r²SCAN gives ZrHf2P (P42/n) an enthalpy of formation of -0.90 eV atom⁻¹.
HSE06 gives NiGd2BaO5 (Immm) a max. atomic moment of 6.87 μ_B, a μ_0M_s of 0.00 T and a magnetic energy difference ΔE = E_other − EFM (lowest-energy other order) of -21 meV per magnetic atom.
HSE06 predicts that Ca3SbBO3 (P63/mmc) has a theoretical energy gap of 2.91 eV.
r²SCAN predicts that a (11-20) slab of FeAg18N6Se5O18 (P3) (remark: may be polar) has a surface formation energy of 0.54 J/m².
r2SCAN+rVV10 gives AlLaCaO4 (I4mm) a magnetization M of 0.00 μB/atom.
r²SCAN gives In3CdZr2 (Cmmm) an incompressibility of 92 GPa.
r²SCAN predicts that a (001) slab of cubic V2AlO4 has an electron work function of 4.13 eV.
r²SCAN gives Al2SeO6 (Pnnm) an atomic volume of 9.4 Å^3/atom.
r2SCAN+rVV10 gives ThMoSi2 (Pnma) a bulk modulus of 151 GPa, a G-modulus of 79 GPa and a modulus of elasticity in tension of 203 GPa.
GGA-PBEsol gives Nb5Ta3 (P4/mmm) a G-modulus of 45 GPa and a modulus of elasticity in tension of 126 GPa.
r2SCAN, Reuss's bound at 300 K gives Ga3Sc4Si (Pmm2) a r2SCAN-calculated K_Reuss at 300 K of 84.6 GPa.
HSE06 gives monoclinic Cu2SiS3 (Cc) an atomic volume of 17.8 Å^3/atom.
r2SCAN+rVV10 gives WIn12Zn11Ag12Se36 (Cm) an atomic volume of 25.9 Å^3/atom.
r²SCAN predicts that Be2GeSiAs4 (I-4) has a calculated density of 4.49 g/cc, a decomposition energy ΔEd (compound minus competing phases) of 0 meV per atom and a cohesion energy of 3.72 eV atom⁻¹.
r²SCAN predicts that monazite LaPO4 has a calculated density of 5.04 g/cc and a cohesion energy of 6.40 eV atom⁻¹. In the lab, it shows a density of 5.08 g/cm³ (monazite, calculated from cell).
HSE06+D3 predicts that brucite (MgO2H2) has an atomic volume of 7.7 Å^3/atom. Experimentally, it has a volume of 8.20 Å³/atom (diffraction).
r2SCAN+rVV10 predicts that CuK2Cl5 (Pnma) has an atomic volume of 24.3 Å^3/atom.
RPBE predicts that the (111) surface of Co21B6Sb2 (Fm-3m) has a H adsorption energy (RPBE) of -0.41 eV, a S adsorption energy (RPBE) of -1.613 eV and a ΔE_H* − ΔE_S* (RPBE) of 1.21 eV.
r²SCAN predicts that the (310) surface of LuRu (Pm-3m) has an electron work function of 3.51 eV.
r²SCAN predicts that PuAg2 (Immm) has a calculated density of 11.81 g/cc, a decomposition energy ΔEd (compound minus competing phases) of 59 meV per atom, a cohesion energy of 3.10 eV atom⁻¹ and a N(EF) of 0.76 per eV per atom.
r²SCAN gives Sr2Pd5As3 (Ibam) an energy cost of the most favourable interchange of two atoms of different species of 0.48 eV.
r2SCAN+rVV10 gives TiMn2Se6 (P-3m1) a Wulff shape elongation of 1, a flatness of the Wulff polyhedron of 3.53, a relative area of the most exposed facet family in the Wulff construction of 60 %, an area-averaged γ of the equilibrium crystal shape (ECS) of 0.36 J/m², a formation energy of a 5 nm nanoparticle of -0.807 eV atom⁻¹ and a Wadell sphericity of the Wulff polyhedron of 0.71.
HSE06 gives CuTmS2 (Pnma) (remark: 4f levels left out) a theoretical lowest direct bandgap of 2.75 eV and a theoretical SOC-corrected band gap of 2.64 eV.
r²SCAN gives Fe4Ir3 (C2/m) a magnetization M of 2.05 μB/atom.